Computed values

compound & symmetry & system & functional & calculated band gap [eV] & observed \\
\hline
InAl3As4 & I-42m & - & GW (G0W0@r2SCAN) & 2.2 & - \\
Cs3RbNa2As2 & P3m1 & cell parameters taken from Cs3RbNa2P2 & B3PW91 & 1.3 & - \\
InGa5AlP7 & R3m & cell parameters taken from InGa5AlAs7 & HSE06 hybrid DFT & 1.5 & - \\
SrThCl6 & R-3 & [11-20]–[0001] shear strain: +0.75% & DFT (PBEsol) & 4.8 & - \\
Mn2FeCoHfZrSi4 & P2 & - & PBEsol+DMFT & 0.0 & - \\
Cd2STe & P3m1 & - & WC & 0.0 & - \\
Ga5P3As2 & I-4m2 & cell parameters taken from In5P3As2 & DFT-LDA & 0.0 & unstrained GaAs0.4P0.6 (alloy, F-43m): band gap = 2.1 eV (300 K) \\
ScAlN2 & P3m1 & -1% biaxial strain in the (11-20) plane & r2SCAN meta-GGA & 3.6 & - \\
SrBO3 & P1 & - & DFT-LDA & 3.8 & - \\
SnZn4Se5 & Imm2 & - & DD-RSH-CAM & 1.6 & - \\
Cs2NiBr5 & I4mm & - & PBEsol+SOC & 0.2 & - \\
PtIr2 & P-3m1 & - & PBEsol+SOC & 0.0 & - \\
LaInO3 & P6_3/mmc & uniaxial strain ε = -2% along [11-20] & HSE06 hybrid DFT & 3.7 & - \\
InAl3P3As & Pmm2 & at 1.5 GPa & r2SCAN meta-GGA & 1.7 & - \\
open-framework Si (Si24) & Cmcm & - & GW (G0W0@r2SCAN) & 1.1 & band gap = 1.29 eV (powder, optical absorption edge) \\
Cs2PdH2 & I4/mmm & - & GW (G0W0@PBEsol) & 2.2 & - \\
MgLa2Al7 & P-4m2 & - & DFT-LDA & 0.0 & - \\
NaScSeTe & I2_12_12_1 & - & MN12-SX & 2.9 & - \\
In3Ga3Al2Sb8 & R3m & - & HISS+SOC & 0.4 & - \\
GeSi5 & Imm2 & uniaxial strain ε = -0.75% along [010] & GFN1-xTB (tight binding) & 0.4 & - \\
Ge5Si3 & Cm & (010) in-plane biaxial strain of -1% & HSE06 hybrid DFT & 0.9 & - \\
zinc-blende GaAs & F-43m & - & SCAN & 0.8 & band gap = 1.35 eV (cubic) \\
BaHBrCl & Pm & - & HSE06 hybrid DFT & 6.3 & - \\
Cd2HgSnS4 & Pmm2 & - & HSE06 hybrid DFT & 1.5 & - \\